Simulation summary

| formula | space group | case | method | theoretical band gap [eV] | expt. |
|---|---|---|---|---|---|
| Cu2Ga2TeS3 | C2 | - | r²SCAN | 0.98 | - |
| PdCuAsO | P4/nmm, #129 | - | PBEsol | 0.00 | - |
| (001)-oriented ScPtGe surface | Pnma, #62 | 11.1-Å-thick slab | HSE06 | 0.00 | - |
| (100)-oriented Tl₄InBr₅ surface | I4/m, #87 | 10.3-Å-thick slab | HSE06 | 3.12 | - |
| Ca2Pb | Pnma | - | HSE06 | 0.00 | band gap 0.46 eV (PbCl2 type) |
| (100)-oriented BeAg₂SnS₄ surface | I4̄, #82 | 14.1-Å-thick slab | HISS | 2.92 | - |
| Zn6Hg2S6TeSe | Imm2 | - | PBEsol | 0.65 | - |
| Bi₂S₂Se | Immm, #71 | - | HISS+SOC | 0.50 | - |
| Cd3Zn3S2Te4 | Pm | - | GLLB-SC | 0.79 | - |
| (010)-oriented Nb₂TiC₃ surface | C2/m, #12 | 14.0-Å-thick slab | PBEsol | 0.00 | - |
| fergusonite LuNbO₄ | - | - | HSE06 | 5.14 | - |
| Fe4Co8InGa3 | Pm-3m | - | r²SCAN | 0.00 | - |
| In₂AsSb | P4/nmm, #129 | - | r2SCAN+D3(BJ) | 0.00 | InAs0.50Sb0.50 (alloy, zinc blende, F-43m): band gap 0.11 eV (film, 5 K, magneto-infrared transmission) |
| Rh4InSn6 | I-42m | - | HISS | 0.00 | - |
| Ta₄Nb₅Rh | P4/mmm, #123 | - | PBEsol | 0.00 | - |
| (001)-oriented Mg₅MnPt₆ surface | Immm, #71 | 6.2-Å-thick slab | PBEsol | 0.00 | - |